Computed values

PBE+D3(BJ) run on β-TiBr3 in P63/mcm finished: net magnetic moment = 0.07 μB/atom
revPBE run on L10 NiFe in P4/mmm, +1.5% uniaxial strain along [001], other dimensions held finished: net magnetic moment = 1.65 μB/atom; vs experimental value: unstrained Fe0.5Ni0.5 (alloy, Fm-3m): saturation moment per atom = 1.65 μB (magnetisation)
r²SCAN run on Ca4Cr6ReO16 in #5 finished: net magnetic moment = 0.04 μB/atom
GGA-PBE run on La2PdNiAl6 in #99 finished: net magnetic moment = 0.00 μB/atom
GGA-PBE run on Co3ZnC in #221 finished: net magnetic moment = 0.21 μB/atom
GGA-PBEsol run on Fe2Co2BC in Pm, +1.5% uniaxial strain along [100] finished: net magnetic moment = 0.71 μB/atom
RPBE run on Cr2O3 in #167 finished: net magnetic moment = 0.00 μB/atom
GGA-PBEsol run on MnCoSeTe in #156, +1% uniaxial deformation along [0001] finished: net magnetic moment = 0.76 μB/atom
PW91 run on MnCu2In in Fm-3m finished: net magnetic moment = 0.93 μB/atom; vs experimental value: saturation moment per atom = 0.988 μB (L2_1)
RPBE run on KTi2TaO6 in #99 (remark: not the ground state) finished: net magnetic moment = 0.16 μB/atom
LAK run on CoPtCu in #156, -1.6% isotropic strain within the (0001) plane finished: net magnetic moment = 0.74 μB/atom
GGA-PBE run on CuMnO2 in P4/mmm finished: net magnetic moment = 0.00 μB/atom
vdW-DF-cx run on Ta3VS10 in #99, under 3 GPa pressure finished: net magnetic moment = 0.03 μB/atom
GGA-PBEsol run on ZrFe6Ge6 in #191 finished: net magnetic moment = 0.84 μB/atom
r²SCAN run on Sr3YVO6 in C2/c finished: net magnetic moment = 0.18 μB/atom
PBE+U run on Li3VF6 in #14 finished: net magnetic moment = 0.20 μB/atom
LDA (VWN) run on Pt3Fe in P4/mmm, +3.6% biaxial strain in the (001) plane finished: net magnetic moment = 0.00 μB/atom; vs experimental value: unstrained Fe0.25Pt0.75 (alloy, Fm-3m): saturation moment per atom = 0.94 μB (4.2 K, magnetization)
GGA-PBE run on NiMnSb in #119, using the AuMnSb cell parameters finished: net magnetic moment = 0.00 μB/atom; vs experimental value: unstrained NiMnSb (cubic, F-43m): saturation moment per atom = 1.31 μB
GGA-PBE run on C15 HfCo2, +1% uniaxial deformation along [001] (remark: doubtful) finished: net magnetic moment = 0.43 μB/atom
GGA-PBEsol run on Ba2FeNbO6 in #123 (remark: not the ground state) finished: net magnetic moment = 0.39 μB/atom
GGA-PBE run on Mn3IrAl3Sn in #187, -1.6% isotropic strain within the (0001) plane finished: net magnetic moment = 0.68 μB/atom
GGA-PBE run on CoFePd3Ni3 in #115 finished: net magnetic moment = 1.00 μB/atom
GGA-PBE run on CaMn2PAs in P3m1, at 4 GPa finished: net magnetic moment = 0.00 μB/atom
DFT-LDA run on VCl2 in C2/m finished: net magnetic moment = 0.00 μB/atom